First-principles data

orthorhombic HfNbTi2O8 in Cmm2, no. 35 | DFT (r2SCAN) | largest on-site spin moment 0.307 μB
BaTaS3 in P63/mmc, neutral Ta vacancy, 30-atom cell | DFT (PBE) | mean radial displacement of the defect's first coordination shell (positive outward) 0.065 angstrom | max. displacement of host atoms 0.389 angstrom
tetragonal ordered SrHf0.5Zr0.5O3 in P4/mbm, no. 127 | DFT (PBEsol) | volume per atom 14 Å³/atom
tetragonal GeO in P4/nmm, no. 129, sheet, 5-layer | r2SCAN+rVV10 | avg. NN distance r_NN 2.055 angstrom | thickness d from the bottommost to the topmost atom 19.33 angstrom | average interlayer spacing 4.310 angstrom
orthorhombic CdSn5O6 in Pmm2, no. 25 | PBE+D3 (remark: doubtful) | density of electronic states g(E) within roughly 0.4 eV on either side of the Fermi level 0.093 states/eV per atom
orthorhombic SiC in Imm2, no. 44 | DFT (LDA) (remark: doubtful) | ΔH_mix from the I4/mmm end members Si and C 42.15 meV per atom
TaMo2ReS8 in Pmm2, Cl substituting for S (next to 1 Mo and 2 Ta), 1 in 16 | PET-OMAD-S (machine-learned potential) (remark: doubtful: it includes the strain energy of another functional's geometry) | substitutional energy -0.3 eV
monoclinic SnGe4Si4C3 in Cm, no. 8 | DFT (PBE) | volume per atom 17 Å³/atom
Hf3W3C5 in Cm | DFT (r2SCAN) | a-axis lattice constant 5.473 angstrom | b-axis lattice constant 9.462 angstrom | unit cell dimension c 5.492 angstrom | interaxial angle β in the conventional cell 109.6 °
4H-Ge | DFT (PBE) | a-axis lattice constant 4.072 angstrom | unit cell dimension c 13.35 angstrom; vs experiment: a = 3.99, c = 13.107 Å (4-layer polytype, powder X-ray diffraction refinement)
rock-salt AlAs in Fm-3m, no. 225, cadmium substituting for aluminum (Cd_{Al}), 1 out of 16 | DFT (r2SCAN) | substitutional energy 0.7 eV
trigonal ordered In0.5Ga0.5N(11-20) in P3m1, no. 156, 5.0 Å thick film | DFT (PBEsol) | electron affinity 4.7 eV
Ta2VC3 in Immm, (001) surface, 18.5 Å film | DFT (PBE) (remark: doubtful: it includes the strain energy of another functional's geometry) | γ_surf 3.5 J/m^2
trigonal ordered Hg0.25Mg0.75S0.5Se0.5(11-20) in P3m1, no. 156, 6.2 Å thick film | DFT (r2SCAN) | IP 6.1 eV
monoclinic ordered GeS0.25Te0.75 in Pm, no. 6, arsenic substituting for tellurium (As_{Te}) (site 2 of 3), x_As = 16.7% | optB88-vdW | calculated widest DOS gap near the Fermi level E_F 0.254 eV | calculated energy gap between occupied and unoccupied states 0.000 eV
hexagonal SnC in P63mc, no. 186, neutral interstitial copper (Cu_{i}), 32-site supercell, μ_C at the C-rich limit | PET-OMAD-S (machine-learned potential) | energy of formation 2.1 eV